HSE06+BSE predicts that CF4 phase II (under 1 GPa) has an EB of the lowest-lying direct exciton of 3.376 eV, an excitation energy of the lowest-lying bright excitonic state of 9.782 eV and a n(589 nm) with excitonic effects of 1.367.
hybrid DFT (HSE06) gives AgLi2IrH6 [P-3m1, no. 164] (+0.5% equibiaxial strain in (0001)) (remark: doubtful: the cell may not be fully relaxed) a min. Li–1NN distance of 2.027 Å and a distance from lithium to the furthest atom in its first coordination sphere of 2.027 Å.
hybrid DFT (HSE06) gives hexagonal La2O3 (strained +1.2% in shear between [0001] and [1-100]) (remark: doubtful) a hole eff. mass (directional harmonic avg.) of 1.580 m_0.
rVV10 predicts that C10H14N4NiO10 [P-1, no. 2] (under 6 GPa) has a volume per atom of 8 Å³ per atom. As measured, C10H14N4NiO10 (P-1) at ambient pressure has a volume of 9.80 Å³/atom (296 K, diffraction).
r²SCAN+D3(BJ) gives Xe [Im-3m, no. 229] an effective mass of electrons of 0.41 m_0.
DFT (r2SCAN) predicts that InAl2Sb3 [Imm2] (+1.5% shear strain between [010] and [100]) (remark: without LO-TO splitting) has a highest phonon wavenumber at q = 0 (without LO–TO splitting) of 311 cm⁻¹.
DFT (r2SCAN) predicts that CaYSe2 [R-3m] (+4.5% biaxial strain in the (0001) plane) has a volume per atom of 26 Å³ per atom.
DFT (PBEsol) gives AgInS2 [P3m1] (on the lattice of AgInSe2) a wavenumber of the lowest-lying optical phonon at the Brillouin zone centre (negative if imaginary) of 40.59 cm⁻¹.
DFT (r2SCAN) predicts that Mo2Re2FeCoGa2 [P-4m2, no. 115] (remark: doubtful: it includes the strain energy of another functional's geometry) has a formation energy per atom of 0.1 eV atom⁻¹.
vdW-DF-cx gives UPdPt4 [F-43m, no. 216] an electronic density of states near the Fermi level (within about 0.2 eV) of 0.994 states/eV per atom.
hybrid DFT (HSE06) gives La4Ru4AlGa [C2, no. 5] an electronic density of states near the Fermi level (within about 0.2 eV) of 0.307 states/eV per atom.
DFT (r2SCAN) gives NaLi2AcP2 [P-3m1] (-1.6% uniaxial strain along [0001]) a strong-absorption edge at α = 10 × 10⁴ cm⁻¹ of 1.860 eV, a reflectance at 589 nm of 31.84 %, a real part of the complex refractive index at 589 nm of 3.427, an optical extinction coefficient at a wavelength of 589 nm of 0.718, a real part of the complex refractive index at 193 nm of 1.451 and an optical extinction coefficient at a wavelength of 193 nm of 2.476.
MN15-L predicts that Pt3Au7 [Amm2, no. 38] has an electronic density of states near the Fermi level (within about 0.2 eV) of 0.350 states/eV per atom.
HSEsol gives Ba2SrScTi2O9 [P-3m1, no. 164] a volume per atom of 13 Å³ per atom.
HISS gives Ni3Sb2 [Ibam, no. 72] (+1% equibiaxial strain in (001)) a calculated bandgap energy of 0.0 eV.
HSE06+D3(BJ) predicts that Ca2N [R-3m] has a calculated bandgap energy of 0.0 eV.
HSE12s gives TiPdGe [P-62m, no. 189] (uniaxially strained by +1.6% along [0001]) a volume per atom of 15 Å³ per atom. In experiments on unstrained TiPdGe (P-62m), the volume is 15.52 Å³/atom (293 K, diffraction).
hybrid DFT (HSE06) predicts that RuCo2NiAl2 [P3m1, no. 156] (under 2.5 GPa) has a total magnetic moment per atom of 0.5 μB/atom.
DFT (r2SCAN) predicts that Re3Fe2Co3 [Pm, no. 6] (remark: doubtful) has a total magnetic moment per atom of 0.1 μB/atom.
OFR2 gives Mn3Ga2Si [Cmmm, no. 65] (remark: doubtful: it includes the strain energy of another functional's geometry) a formation energy per atom of -0.2 eV atom⁻¹.
DFT (r2SCAN) predicts that RuCu3Al3 [R3m, no. 160] (uniaxially strained by +2% along [11-20]) has a mean ε_trans of -0.766 %.
rev-vdW-DF2 gives Ca2PbCl6 [P-31m] a bulk elastic modulus of 18 GPa.
DFT (PBEsol) gives GaInAl2N4 [C2/m, no. 12] (+1.5% [001] uniaxial strain, lateral dimensions fixed) an E_strain of 2.638 meV/atom and a uniaxial stress (tension positive) of 5.854 GPa.
MS-B86bl predicts that Zr6CSb [R-3, no. 148] has an electronic density of states near the Fermi level (within about 0.2 eV) of 0.642 states/eV per atom.